DFT results

Compound & Symmetry & Case & Theory & Result & observed \\
\hline
tetragonal C1 O4 Sn1 & P4/nbm & - & DFT (LDA) & near-Fermi-level density of states (DOS, window half-width ≈ 0.4 eV) 0.061 states/eV per atom & - \\
rhombohedral Al1 Cu1 & R-3m & - & rVV10 & V/N 14 A^3/atom & Al1 Cu1 (C2/m): volume = 14.03 Å³/atom (diffraction) \\
tetragonal Nb1 O4 Sc1 & P-4m2 & - & DFT (LDA) & theoretical bandgap 1.7 eV & Nb1 O4 Sc1 (monoclinic wolframite-type, P2/c): band gap = 4.8 eV (powder, UV-vis diffuse reflectance) \\
cubic Mn1 N2 O6 & Pa-3 & uniaxially strained by +1% along [111] & DFT-PBEsol & cell parameter a 7.653 Å; ρ 2.652 g/cc; average nearest-neighbor distance ⟨d$_{NN}$⟩ 1.361 Å; shortest bond length from N to its first coordination sphere 1.259 Å; distance from nitrogen to the furthest atom in its first coordination sphere 1.260 Å; average Poisson strain -0.315 % & unstrained Mn1 N2 O6 (phase not stated): density = 2.2 g/cm³; unstrained Mn1 N2 O6 (Pa-3): a = 7.527 Å (diffraction) \\